W₂MoSe₃STe₂ (space group P1), Cm-ordered, unlike-pair fraction 42% by optB86b-vdW -> calculated energy gap 0.9 eV
K₂NiCl₄ (space group I4/mmm) by MS0 (remark: doubtful: the run may have ended in a false, metastable or unconverged electronic or spin state) -> electronic density of states near the Fermi level (within about 0.2 eV) 0.122 states/eV per atom, spin polarization around the Fermi energy 19.71 %, maximum local spin moment 0.424 Bohr magnetons
Fe2P2O7 (space group C2/m), -0.5% uniaxial strain along [010] by DFT (LDA) -> volume 10 Å^3/atom; vs measured: unstrained Fe2P2O7 (P21/c): volume = 10.37 Å³/atom (296 K, diffraction)
Nb₃GeO₆ (space group P6₃22), +0.8% (0001) biaxial strain by DFT-r2SCAN -> relative change in the (0001) interplanar spacing -0.276 %
Hf2ZrN2 (space group R3m) by DFT-PBEsol -> volume 14 Å^3/atom
ZrNbMnFe (space group F4̄3m) by DFT-HSE06 -> formation energy from the elements 0.4 eV atom⁻¹
Fe₉Al₈In₄ (space group P1) by SevenNet-l3i5 (machine-learned potential) -> volume 15 Å^3/atom
WMo₅ (space group P3̄m1) by rev-vdW-DF2 -> electronic density of states near the Fermi level (within about 0.2 eV) 0.647 states/eV per atom